DFT results

We ran r2SCAN meta-GGA on CaLuSi2 (Pmmn) and found that its shear modulus is 57 GPa and its Young's modulus is 136 GPa.
We ran HSE06 hybrid DFT on monoclinic Gd2MoO6 and found that its calculated band gap is 3.40 eV. Measurements on Gd2MoO6 (C2/c) find a band gap of 3.28 eV (powder, absorption edge from reflection spectrum).
We ran r2SCAN meta-GGA on Ag2HgSiS4 (Pc) and found that its bulk modulus is 59 GPa.
We ran r²SCAN+rVV10 on Rb2Ga7Te (R-3m) and found that its magnetic moment is 0.00 μB/atom.
We ran r2SCAN meta-GGA on a (100)-oriented EuIr4B4 surface (P4_2/n) (remark: on (100), nearest to Eu and Ir) and found that its energy of CH4's fragments side by side in r2SCAN is 0.31 eV.
We ran r2SCAN meta-GGA on Sr6Ni3O11 (Immm) (remark: the magnetic order is undecided) and found that its magnetic moment is 0.12 μB/atom.
We ran r2SCAN meta-GGA on a (01-18)-oriented Au7Hg surface (R-3m) and found that its work function is 4.87 eV.
When Sb2SiO5 (Cmc2_1) is calculated with r2SCAN meta-GGA, the formation energy is -1.95 eV/atom.
When GaMo3Te3 (P6_3/m) is calculated with r2SCAN meta-GGA, the formation energy is -0.22 eV/atom.
We ran r2SCAN meta-GGA on NaLa10Ru4Rh6Si9 (I4mm) and found that its formation energy is -0.83 eV/atom.
We ran r2SCAN meta-GGA on the (100) surface of Rb4Nb4SbO6(B2O5)3(BO3) (P1) (same orientation, cut at a different position) and found that its surface energy is 0.30 J/m2.
We ran r2SCAN meta-GGA on the (10-11) surface of RhPt3Sb4 (P-3m1) and found that its surface energy is 0.76 J/m2.
We ran r2SCAN meta-GGA on Ac2Pd6Si (R-3m) and found that its density is 10.51 g/cm³, its energy above competing phases is -20 meV/atom, its cohesive energy is 4.90 eV/atom and its states at Fermi level is 0.45 per eV per atom.
When Cr5B4 (Immm) is calculated with r2SCAN meta-GGA, the shear modulus is 210 GPa and the Young's modulus is 480 GPa.
We ran r2SCAN meta-GGA on KZnZrF7 (Cmcm) and found that its calculated band gap is 6.61 eV.
When Si-site B in Ac3Si6N11 (Pmmn) is calculated with the study of a defect (r²SCAN, against HSE06's band edges), the defect's formation energy in mid-gap, under the growth that favours it is 1.41 eV.